| Formula | Symmetry | Functional | Mean atomic volume [Å³ per atom] | experiment |
|---|---|---|---|---|
| C3H16N2O8P2 | C2/c | r2SCAN+rVV10 | 7.8 | volume 8.12 Å³/atom (diffraction) |
| BiEuSr2O6 | R-3 | r2SCAN | 15.3 | - |
| Y3Se2S2 | C2/m | r2SCAN+rVV10 | 25.8 | - |
| In3Ag2Ba3 | Cmcm | r2SCAN | 32.7 | - |
| CuRuSr2N | P4/mmm | r2SCAN | 21.7 | - |
| Cd2Eu2As3 | C2/m | r2SCAN+rVV10 | 24.8 | volume 25.76 Å³/atom (300 K, diffraction) |
| K2CrF5 | C2/c | r2SCAN+U | 15.3 | - |
| RuCo3La2P4 | P-4m2 | r2SCAN | 15.3 | - |
| WMgB4 | Immm | r2SCAN | 8.8 | - |
| FeYB4 | Pbam | r2SCAN | 9.6 | - |
| CdAgLaF6 | P4_2nm | r2SCAN | 17.6 | - |
| Ga11Cs8 | R-3c | r2SCAN | 38.8 | - |